Simulation summary

crystal, space group, case, functional, remark, result, measured
C3HfTa2, I4/mmm, -, WC, -, average DOS within approximately ±0.4 eV of the Fermi level 0.292 states/eV per atom, -
N3TiZr2, P-3m1, "neutral N vacancy (VN) (next to 6 Zr), 24-atom cell", optB88-vdW, -, average DOS within approximately ±0.4 eV of the Fermi level 0.412 states/eV per atom, -
Sr2CuO3 (distrontium cuprate), Immm, "neutral native Sr interstitial (Sr_i), 30-atom cell", PBE, -, average DOS within approximately ±0.4 eV of the Fermi level 0.184 states/eV per atom, -
SrAg2Ge2, I4/mmm, -, WC, -, average DOS within approximately ±0.4 eV of the Fermi level 0.327 states/eV per atom, -
4H-copper, -, -, rSCAN, -, average DOS within approximately ±0.4 eV of the Fermi level 0.281 states/eV per atom, -
D019 Co3W, P6_3/mmc, -, r2SCAN, -, average DOS within approximately ±0.4 eV of the Fermi level 0.598 states/eV per atom; near-E_F spin polarization -0.63 %; maximum local spin moment 0.762 Bohr magnetons, -
AgBr4Sc, R-3m, "neutral native Br interstitial (Br_i), 24-atom cell", PBE+D3(BJ), -, average DOS within approximately ±0.4 eV of the Fermi level 0.787 states/eV per atom, -
Bi2CdGe, P-4m2, "substitutional Sn on the Bi site (SnBi), 12.5% Sn", SCAN, -, average DOS within approximately ±0.4 eV of the Fermi level 0.398 states/eV per atom, -
Ca3In2Pd4Sr, P1, -, r2SCAN, -, average DOS within approximately ±0.4 eV of the Fermi level 0.410 states/eV per atom; Sr2Pd2In–Ca2Pd2In mixing energy (C2/c endmembers as reference) 6.015 meV per atom, -
C2NbSc, R-3m, "neutral Nb vacancy (VNb), 28-atom cell", PBEsol, -, average DOS within approximately ±0.4 eV of the Fermi level 0.349 states/eV per atom, -
YTh3P8, Pm, -, PBEsol, -, average DOS within approximately ±0.4 eV of the Fermi level 0.386 states/eV per atom, -
WGe2, I4/mmm, "neutral H interstitial, 48-atom cell", r2SCAN, -, average DOS within approximately ±0.4 eV of the Fermi level 0.218 states/eV per atom, -
BaMn2Sb2, I4/mmm, -, r2SCAN, not the ground state, average DOS within approximately ±0.4 eV of the Fermi level 0.640 states/eV per atom; near-E_F spin polarization -35.80 %; maximum local spin moment 3.884 Bohr magnetons, "ordered moment 3.83 μB (tetragonal ThCr2Si2-type, single crystal, for Mn, 6 K, single-crystal neutron diffraction)"
VSe (vanadium monoselenide), P6_3/mmc, "(11-20)-oriented surface, 3.6 Å film", PBE, not the ground state, average DOS within approximately ±0.4 eV of the Fermi level 0.819 states/eV per atom; near-E_F spin polarization 43.22 %; maximum local spin moment 2.876 Bohr magnetons, -
LaPbSn2, P4/mmm, -, PBE, -, average DOS within approximately ±0.4 eV of the Fermi level 0.578 states/eV per atom; G_VRH 24.58 GPa; aggregate Young's modulus Y (VRH) 63.63 GPa; maximum zone-centre phonon frequency ω_max of the modelled cell 129.2 cm-1; LaPb3–LaSn3 mixing energy (Pm-3m endmembers as reference) 6.314 meV per atom; Hill-averaged Poisson ratio 0.295, -
AuCdP3, C2/m, -, PBE+D3, -, average DOS within approximately ±0.4 eV of the Fermi level 0.234 states/eV per atom, -
WTiGe2, Pmm2, "Ga substituting for Ge (next to 6 Ge, 2 Ti and 4 W), 25% Ga", LAK, -, average DOS within approximately ±0.4 eV of the Fermi level 0.428 states/eV per atom, -
Ca2Cl3PSn, P4/mmm, -, PBE, -, average DOS within approximately ±0.4 eV of the Fermi level 0.113 states/eV per atom, -
CoCu4, C2/m, -, PBEsol, -, average DOS within approximately ±0.4 eV of the Fermi level 0.704 states/eV per atom; near-E_F spin polarization -51.92 %; maximum local spin moment 1.407 Bohr magnetons, -
C4HfTa3, R-3m, under +3% of biaxial strain in the (111) plane, PBEsol, -, average DOS within approximately ±0.4 eV of the Fermi level 0.323 states/eV per atom, -
CaCu5-type lanthanum pentanickel, -, -, optB86b-vdW, -, average DOS within approximately ±0.4 eV of the Fermi level 1.095 states/eV per atom; near-E_F spin polarization -27.57 %; maximum local spin moment 0.310 Bohr magnetons, -
ordered Zr0.2Ti0.8N, R-3m, "neutral Zr vacancy (VZr), 40-atom cell", PBEsol, -, average DOS within approximately ±0.4 eV of the Fermi level 0.370 states/eV per atom, -
Hf4CN3, R-3m, "neutral N vacancy (site 1 of 2), 32-atom cell", r2SCAN, -, average DOS within approximately ±0.4 eV of the Fermi level 0.241 states/eV per atom, -
Si8Ta3Ti, C222, "substitutional As on the Si site (AsSi) (next to 5 Si, 3 Ta and 2 Ti), 6.25% As", PBEsol, -, average DOS within approximately ±0.4 eV of the Fermi level 0.328 states/eV per atom, -
CoBi3, Pnma, -, PBEsol, -, average DOS within approximately ±0.4 eV of the Fermi level 0.645 states/eV per atom, -
ordered Ta0.8Nb0.2N, P-6m2, "neutral Nb-on-Ta antisite defect (NbTa) (site 2 of 2), 40-atom cell", PBEsol, "doubtful: the average over energy may be far from the value at the Fermi level itself, and can even change the other way", average DOS within approximately ±0.4 eV of the Fermi level 0.079 states/eV per atom, -
AgCu2Sn, Pmm2, "substitutional Zn on the Sn site (ZnSn) (site 2 of 2), 25% Zn", LAK, -, average DOS within approximately ±0.4 eV of the Fermi level 0.262 states/eV per atom, -
CoSnTh, P-62m, "substitutional Ga on the Sn site (GaSn), 1 in 9", PBEsol, -, average DOS within approximately ±0.4 eV of the Fermi level 0.517 states/eV per atom, -
Ge10SiSn, Pm, "neutral native Ge interstitial (Ge_i), 24-atom cell", r2SCAN, -, average DOS within approximately ±0.4 eV of the Fermi level 0.160 states/eV per atom, -
AlLi2Pd, F-43m, -, SCAN, doubtful, average DOS within approximately ±0.4 eV of the Fermi level 0.360 states/eV per atom, -
ordered TiGe0.75Si1.25, C2, "substitutional Sb on the Ge site (SbGe) (site 2 of 3), 1 in 9", r2SCAN, -, average DOS within approximately ±0.4 eV of the Fermi level 0.325 states/eV per atom, -
CoFe, P-3m1, "Ni substituting for Co, under +1.5% of biaxial strain in the (0001) plane, 5.56% Ni", PBEsol, "not the ground state; doubtful: the cells may be in different spin or electronic states, so their differences needn't come from the stated change", average DOS within approximately ±0.4 eV of the Fermi level 1.395 states/eV per atom; near-E_F spin polarization 0.77 %; net spin magnetization integrated over the cell 21.59 Bohr magnetons; maximum local spin moment 1.344 Bohr magnetons, -